Simulation summary

Measurements on ZnSe0.5Te0.5 (alloy, F-43m) find a band gap of 2.12 eV. DFT-HSE06 predicts that Zn2TeSe (space group I-42d) has a computed band-gap energy of 2.2 eV.

DFT-r2SCAN predicts that Sc3HfTa2N6 (space group Cmcm) has a computed band-gap energy of 0.0 eV.

DFT-HSE06 predicts that ZnBe$_2$Te$_3$ (zinc beryllium telluride) (space group Cc, monoclinic) has a computed band-gap energy of 2.8 eV.

DFT-HSE06 predicts that AsTe$_2$ (space group C2/m, monoclinic) has a computed band-gap energy of 0.0 eV.

r2SCANh gives ZnIn$_7$Ga$_{24}$N$_{32}$ (zinc indium gallium nitride) (space group P$\bar{4}$3m, cubic) a computed band-gap energy of 0.0 eV.

In experiments on CsErZnTe3 (Cmcm), the band gap is 2.12 eV (approximate value). DFT-HSE06 gives CsErZnTe3 (space group Cmcm) (remark: 4f levels left out) a computed band-gap energy of 2.1 eV.

r2SCANh gives ordered Mg$_{0.875}$Cd$_{0.125}$GeAs$_{1.5}$P$_{0.5}$ (space group P1, triclinic) a computed band-gap energy of 1.8 eV.

r2SCAN+rVV10 predicts that ordered Ge$_{0.5}$Si$_{0.5}$S$_2$ (space group I$\bar{4}$, tetragonal) has a computed band-gap energy of 2.7 eV.

DFT-HSE06 gives Sb$_2$S (space group Pmmn, orthorhombic) a computed band-gap energy of 0.0 eV.

DFT-r2SCAN predicts that the Ti-Ir-Ga compound Ti$_6$Ir$_7$Ga$_{16}$ (space group Fm$\bar{3}$m, cubic) has a computed band-gap energy of 0.0 eV.

DFT-HSE06 gives In11TiW12O48 (space group Cmmm) a computed band-gap energy of 1.4 eV.

Measurements on Dy2S3 (Pnma) find a band gap of 1.77 eV (orthorhombic). DFT-HSE06 gives Dy2S3 (space group Pnma) (remark: 4f levels left out) a computed band-gap energy of 1.5 eV.

r2SCAN+rVV10 predicts that Sc5Sb4Se (space group Immm) has a computed band-gap energy of 0.0 eV.

DFT-HSE06 gives Sb$_{24}$BAs$_7$S$_{48}$ (space group Cm, monoclinic) a computed band-gap energy of 1.6 eV.

DFT-r2SCAN gives Y$_6$Bi$_{17}$WO$_{36}$ (yttrium bismuth tungsten oxide) (space group P1, triclinic) a computed band-gap energy of 0.7 eV.

Measurements on Ga2AsP (alloy, F-43m) find a band gap of 2.0 eV (300 K). DFT-HSE06 gives CuAu-ordered Ga2AsP (space group P-4m2) a computed band-gap energy of 1.9 eV.

DFT-HSE06 predicts that CuIn$_3$Sb$_2$Te$_2$ (space group P$\bar{4}$m2, tetragonal) has a computed band-gap energy of 0.5 eV.

QSGW predicts that Ca2In2O5 (space group Pnma) has a computed band-gap energy of 4.5 eV.

DD-RSH-CAM with spin-orbit coupling predicts that ordered Mg$_{0.5}$Hg$_{0.5}$SiAs$_2$ (space group I$\bar{4}$, tetragonal) has a computed band-gap energy of 1.5 eV.

Measurements on Zn5In2S8 (hexagonal) find a band gap of 2.84 eV. DFT-HSE06 predicts that Zn$_5$In$_2$S$_8$ (zinc indium sulfide) (space group I$\bar{4}$m2, tetragonal) has a computed band-gap energy of 2.6 eV.

DFT-HSE06 gives Bi$_2$MgTiO$_6$ (bismuth magnesium titanium oxide) (space group P2$_1$/c, monoclinic) a computed band-gap energy of 3.4 eV.

DD-r2SCANH with spin-orbit coupling gives Ca3As4 (space group Fdd2) a computed band-gap energy of 1.0 eV.

r2SCAN+rVV10 gives antiperovskite Mg$_3$AsN (space group Pm$\bar{3}$m, cubic) a computed band-gap energy of 2.0 eV.

DFT-HSE06 gives GdMnTeO$_6$ (space group C2/c, monoclinic) a computed band-gap energy of 3.2 eV.